| Compound | Symmetry | Case | Method | Remark | Result | lab value |
|---|---|---|---|---|---|---|
| GeWO₅ | Pmma, #51 | - | LAK | - | computed band gap 0.00 eV | - |
| Mn7HgO12 | R-3 | - | DFT (r2SCAN) | - | largest spin moment on one atom 3.860 μB | - |
| lithium hydrosulfide | Ama2, #40 | [001]–[010] shear strain: +2.25% | DFT (PBEsol) | - | lowest optical phonon at the zone centre (negative if imaginary) 102.4 cm⁻¹; mean electronic relative permittivity 3.279; long-wavelength refractive index (mean over directions) 1.811 | - |
| cesium titanium bromide CsTiBr₃ | P6₃/mmc, #194 | - | DFT (PBEsol) | - | volume 29.8 Å³ per atom | volume = 32.27 Å³/atom (diffraction) |
| Zr2Ti3N5 | R-3m | at 3 GPa | DFT (PBEsol) | - | density of states within about 0.2 eV of the Fermi level 0.385 states/eV per atom | - |
| ceria (CeO₂) | - | - | DFT (PBE) | without LO-TO splitting | highest zone-center phonon frequency 417 cm⁻¹ | highest zone-centre phonon = 465 cm⁻¹ (fluorite) |
| tin titanium molybdenum telluride SnTiMoTe₆ | Cm, #8 | +0.5% isotropic strain within the (001) plane | rev-vdW-DF2 | - | lattice constant a 14.77 Å; lattice constant b 3.751 Å; lattice constant c 9.215 Å; density 6.867 g/cm³; mean distance to the nearest neighbour 2.781 Å; shortest distance from Sn to its first shell of neighbours 2.955 Å | - |
| GaAlO3 | R32 | +4.5% shear strain between [11-20] and [1-100] | DFT (PBEsol) | - | energy relative to the unstrained cell 7.330 meV/atom; shear stress 5.681 GPa | - |
| alpha-germanium telluride | R3m, #160 | +2% (0001) biaxial strain, out-of-plane dimension fixed | PET-OMat-S (machine-learned potential) | without LO-TO splitting | highest zone-center phonon frequency 145 cm⁻¹ | unstrained GeTe (rhombohedral, R3m): highest zone-centre phonon = 123 cm⁻¹ (A1 mode, Raman) |
| NiAs-type MoN | P63/mmc | +2.25% biaxial strain in the (11-20) plane | DFT (PBEsol) | - | density of states within about 0.2 eV of the Fermi level 0.510 states/eV per atom; mean Fermi velocity 6.577 10⁵ m/s; energy relative to the unstrained cell 23.30 meV/atom; mean in-plane stress, positive in tension 16.66 GPa | - |
| Cd₂SSe | P3m1, #156 | [0001] axis strained uniaxially by +1% | DFT (PBEsol) | - | lowest optical phonon at the zone centre (negative if imaginary) 37.64 cm⁻¹ | - |
| lithium copper sulfide LiCuS | F-43m, #216 | - | DFT (PBEsol) | - | lattice constant a 5.484 Å; density 4.130 g/cm³; mean distance to the nearest neighbour 2.375 Å | - |
| InBSb₂ | P-4m2, #115 | [001] axis strained uniaxially by +3% | DFT (r2SCAN) | - | mean transverse strain -0.915 % | - |
| Rb5NaSe3 | P-62m | - | PET-MAD-S 1.6 (machine-learned potential) | without LO-TO splitting | highest zone-center phonon frequency 235 cm⁻¹ | - |
| sodium lithium magnesium fluoride NaLiMg₂F₆ | Amm2, #38 | -1% isotropic strain within the (100) plane | HSE06@PBE | - | computed smallest direct gap 9.571 eV | - |
| cadmium hafnium bromide CdHfBr₆ | R3, #146 | - | DFT (LDA) | - | hole mass (harmonic mean over directions) 0.697 m_e | - |
| Co₇Sn₄ intermetallic | P-6m2, #187 | - | DFT (PBEsol) | - | density of states within about 0.4 eV of the Fermi level 1.365 states/eV per atom; spin polarisation near the Fermi level -50.51 %; largest spin moment on one atom 1.210 μB | - |
| tin selenide | P6₃mc, #186 | - | LDA (VWN) | doubtful: it includes the strain energy of another functional's geometry | energy relative to the Pnma structure 170.7 meV/atom | - |
| 1T-hafnium diselenide | P-3m1, #164 | [11-20] axis strained uniaxially by +1.6% | GW (G0W0 from PBE) | - | computed smallest direct gap 2.014 eV | unstrained HfSe2 (1T, P-3m1): smallest direct gap = 2.02 eV (reflectivity) |
| InGaPAs | Pmm2, #25 | +0.75% isotropic strain within the (001) plane | MS2 | - | computed smallest direct gap 0.455 eV | - |
| Sc3TiN4 | Pm-3m | - | DFT (LDA) | without LO-TO splitting | highest zone-center phonon frequency 582 cm⁻¹ | - |
| FeRhAsBi | P3m1 | - | SCAN | not the ground state | net magnetic moment 0.72 μB per atom | - |
| PtGa₂ intermetallic | P4/mmm, #123 | - | DFT (PBE) | - | volume 17.6 Å³ per atom | PtGa2 (Fm-3m): volume = 17.21 Å³/atom (diffraction) |
| Cu2GaAlTe4 | I-4 | +1.2% uniaxial strain along [100] | DFT (PBE) | - | mean electron effective mass 0.06 electron masses | - |